{"formula": "Al4Fe5Mn", "sg": "P4/mmm, no. 123", "xc": "MACE-MPA-0 (machine-learned potential)", "volume per atom [Å^3/atom]": 11.5}
{"formula": "Ga3Pt5", "sg": "Pbam, no. 55", "xc": "HSE03", "volume per atom [Å^3/atom]": 14.9, "experiment": "Ga3Pt5 (Cmmm): volume 14.74 Å³/atom (diffraction)"}
{"formula": "Zr2Ta3Cr", "sg": "R-3m", "case": "+2.4% uniaxial strain along [1-100]", "xc": "LAK", "volume per atom [Å^3/atom]": 20.0}
{"formula": "SrCuO6I", "sg": "P-31m", "xc": "r2SCAN", "volume per atom [Å^3/atom]": 14.3}
{"formula": "V2MgP2O10", "sg": "C2/m, no. 12", "case": "uniaxially strained by +2% along [010]", "xc": "r2SCAN", "volume per atom [Å^3/atom]": 11.8}
{"formula": "kesterite SnCu2MgSe4", "xc": "r2SCAN", "volume per atom [Å^3/atom]": 24.0}
{"formula": "1T-SiTe2", "sg": "P-3m1", "xc": "r2SCAN+D4", "volume per atom [Å^3/atom]": 28.1}
{"formula": "Co6Nb7 mu phase", "xc": "r2SCAN+rVV10", "volume per atom [Å^3/atom]": 14.0}
{"formula": "TiSnSSe3", "sg": "Cm", "xc": "r2SCAN+rVV10", "volume per atom [Å^3/atom]": 23.8}
{"formula": "C6H9FO4", "sg": "P212121", "case": "at 2 GPa", "xc": "PET-MAD-S 1.6+D3(BJ) (machine-learned potential)", "volume per atom [Å^3/atom]": 7.8, "experiment": "C6H9FO4 (P212121) at ambient pressure: volume 8.98 Å³/atom (150 K, diffraction)"}
{"formula": "Nb2MoIr3Co6", "sg": "Pmmm", "case": "-1.2% biaxial strain in the (001) plane", "xc": "PBEsol", "volume per atom [Å^3/atom]": 12.4}
{"formula": "Ca2Pd3AgGa4", "sg": "P-4m2", "xc": "PBEsol", "volume per atom [Å^3/atom]": 18.7}
{"formula": "NiPdGe2", "sg": "P21/m, no. 11", "case": "uniaxially strained by -2.4% along [001]", "xc": "HSE06", "volume per atom [Å^3/atom]": 14.5}
{"formula": "strontium molybdenum trioxide", "sg": "Imma, no. 74", "case": "-1.6% (001) biaxial strain", "xc": "HSE06", "volume per atom [Å^3/atom]": 12.1}
{"formula": "alpha-diplatinum silicide", "case": "uniaxially strained by -2% along [110]", "xc": "r2SCAN", "volume per atom [Å^3/atom]": 15.3, "experiment": "unstrained Pt2Si (I4/mmm): volume 15.49 Å³/atom (diffraction)"}
{"formula": "HfNb2MoC4", "sg": "C2/m", "case": "+1.5% uniaxial strain along [001]", "xc": "LDA", "volume per atom [Å^3/atom]": 10.9}
{"formula": "silver aluminum diselenide", "sg": "P-4m2, no. 115", "xc": "r2SCAN", "volume per atom [Å^3/atom]": 24.5, "experiment": "AgAlSe2 (I-42d): volume 23.83 Å³/atom (diffraction)"}
{"formula": "alpha-lead(IV) oxide", "case": "uniaxially strained by -1.6% along [100]", "xc": "PBEsol", "volume per atom [Å^3/atom]": 13.7, "experiment": "unstrained PbO2 (Pbcn): volume 13.49 Å³/atom (diffraction)"}
{"formula": "SnMoS2Se2", "sg": "R3m, no. 160", "case": "at p = 3 GPa", "xc": "rev-vdW-DF2", "volume per atom [Å^3/atom]": 20.1}
{"formula": "ScTiPbN", "sg": "P-3m1", "xc": "r2SCAN", "volume per atom [Å^3/atom]": 16.3}
{"formula": "Bi2MgO6", "sg": "P-31m, no. 162", "xc": "r2SCAN", "volume per atom [Å^3/atom]": 12.9}
{"formula": "C3H6N8", "sg": "P-1, no. 2", "case": "at p = 2 GPa", "xc": "PET-OMat-S+D3(BJ) (machine-learned potential)", "volume per atom [Å^3/atom]": 7.9, "experiment": "C3H6N8 (P-1) at ambient pressure: volume 8.57 Å³/atom (150 K, diffraction)"}
{"formula": "Bi4Sr4K2RbCs", "sg": "I4mm, no. 107", "case": "+0.8% (001) biaxial strain", "xc": "PBEsol", "volume per atom [Å^3/atom]": 46.5}
{"formula": "AuCaSb", "sg": "P63mc, no. 186", "case": "+0.8% (10-10) biaxial strain", "xc": "PBEsol", "volume per atom [Å^3/atom]": 23.9, "experiment": "unstrained AuCaSb (P63/mmc): volume 23.85 Å³/atom (diffraction)"}